{"compound": "SrMgHfZrO6", "space_group": "Pmm2", "system": "under 8 GPa", "method": "DFT-PBEsol", "average volume per atom [A^3/atom]": 13}
{"compound": "Be3ZnO3Se", "space_group": "Pm", "method": "DFT-PBEsol", "average volume per atom [A^3/atom]": 11}
{"compound": "Sr7CaTi8O24", "space_group": "Pm-3m", "method": "MACE-MPA-0 (machine-learned potential)", "average volume per atom [A^3/atom]": 12}
{"compound": "RuCoCuAl", "space_group": "F-43m", "method": "MACE-MPA-0 (machine-learned potential)", "average volume per atom [A^3/atom]": 13}
{"compound": "CaH2", "space_group": "P42/mnm", "method": "DFT-PBEsol", "average volume per atom [A^3/atom]": 15, "lab value": "CaH2 (Pnma): volume 12.23 Å³/atom (293 K, diffraction)"}
{"compound": "AgCu2Al", "space_group": "P3m1", "system": "under 5 GPa", "method": "EAM (force field)", "average volume per atom [A^3/atom]": 14}
{"compound": "R8 Si", "method": "AM05", "average volume per atom [A^3/atom]": 18, "lab value": "Si (Fd-3m): volume 20.02 Å³/atom (300 K, diffraction)"}
{"compound": "rock-salt CsH", "space_group": "Fm-3m", "method": "DFT-PBEsol", "average volume per atom [A^3/atom]": 30, "lab value": "volume 32.40 Å³/atom (diffraction)"}
{"compound": "SnGeO4", "space_group": "Cmmm", "method": "PET-OMat-S+D3(BJ) (machine-learned potential)", "average volume per atom [A^3/atom]": 11}
{"compound": "AgAsBr4", "space_group": "P2/m", "system": "at 1 GPa", "method": "DFT (LDA)", "average volume per atom [A^3/atom]": 25}
{"compound": "Fe2CoNi", "space_group": "P4/mmm", "method": "MACE-MPA-0 (machine-learned potential)", "average volume per atom [A^3/atom]": 12}
{"compound": "Ta5NbC2N4", "space_group": "Cm", "system": "-1.5% uniaxial strain along [001]", "method": "DFT-r2SCAN", "average volume per atom [A^3/atom]": 12}
{"compound": "Cu", "space_group": "Fm-3m", "method": "DFT-PBE", "average volume per atom [A^3/atom]": 12, "lab value": "volume 11.81 Å³/atom (diffraction)"}
{"compound": "TiSiC2", "space_group": "P63mc", "method": "DFT-r2SCAN", "average volume per atom [A^3/atom]": 12}
{"compound": "CaTi2O4", "space_group": "Cmcm", "system": "under uniaxial strain of +1.6% in the [010] direction", "method": "PET-OMat-S (machine-learned potential)", "average volume per atom [A^3/atom]": 11, "lab value": "unstrained CaTi2O4 (Cmcm): volume 10.87 Å³/atom (diffraction)"}
{"compound": "Hf2As2S", "space_group": "P-3m1", "method": "DFT-PBE", "average volume per atom [A^3/atom]": 24}
{"compound": "NbWSe4", "space_group": "P-6m2", "system": "-4.5% uniaxial strain along [1-100]", "method": "GFN1-xTB (tight binding)", "average volume per atom [A^3/atom]": 18}
{"compound": "CrSBr", "space_group": "Pmmn", "system": "spin-restricted", "method": "optB88-vdW", "average volume per atom [A^3/atom]": 19}
{"compound": "D023 TiAl3", "method": "DFT-r2SCAN", "average volume per atom [A^3/atom]": 16}
{"compound": "BCT-ZnO", "system": "under uniaxial strain of -2.25% in the [100] direction", "method": "PET-OMat-S (machine-learned potential)", "average volume per atom [A^3/atom]": 13, "lab value": "unstrained ZnO (P63mc): volume 11.80 Å³/atom (diffraction)"}
{"compound": "AgAu3O2", "space_group": "R-3m", "method": "AM05", "average volume per atom [A^3/atom]": 17}
{"compound": "WMoSe4", "space_group": "P21/m", "system": "under uniaxial strain of -1.2% in the [100] direction", "method": "PBE+D3(BJ)", "average volume per atom [A^3/atom]": 20}
{"compound": "GaAl4As5", "space_group": "R3m", "system": "+1% (11-20) biaxial strain", "method": "PET-OMat-S (machine-learned potential)", "average volume per atom [A^3/atom]": 24}
{"compound": "6H-SiC", "space_group": "P63mc", "system": "started as P63mc (form 1)", "method": "DFT (LDA)", "average volume per atom [A^3/atom]": 10, "lab value": "volume 10.36 Å³/atom (6-layer polytype, diffraction)"}
{"compound": "cubic perovskite LaScO3", "method": "DFT-PBEsol", "average volume per atom [A^3/atom]": 13, "lab value": "LaScO3 (Pnma): volume 13.31 Å³/atom (diffraction)"}
{"compound": "NbWTi2O8", "space_group": "Cm", "method": "CHGNet 0.3.0 (machine-learned potential)", "average volume per atom [A^3/atom]": 13}
{"compound": "Mg4CuO5", "space_group": "I4/m", "method": "DFT-r2SCAN", "average volume per atom [A^3/atom]": 9}
{"compound": "CdF2", "space_group": "P42/mnm", "method": "PBE+D3(BJ)", "remark": "doubtful", "average volume per atom [A^3/atom]": 16, "lab value": "CdF2 (Fm-3m): volume 13.03 Å³/atom (diffraction)"}
{"compound": "HfZrC2", "space_group": "R-3m", "system": "+1% (0001) biaxial strain", "method": "DFT-PBEsol", "average volume per atom [A^3/atom]": 13}
{"compound": "hcp Al", "space_group": "P63/mmc", "method": "EAM (force field)", "average volume per atom [A^3/atom]": 17, "lab value": "Al (Fm-3m): volume 16.41 Å³/atom (diffraction)"}
{"compound": "TiTaNbN3", "space_group": "C2/c", "method": "DFT-PBE", "average volume per atom [A^3/atom]": 10}
{"compound": "CdSeO3", "space_group": "Pnma", "method": "PET-OMat-S (machine-learned potential)", "average volume per atom [A^3/atom]": 12, "lab value": "volume 13.43 Å³/atom (298 K, diffraction)"}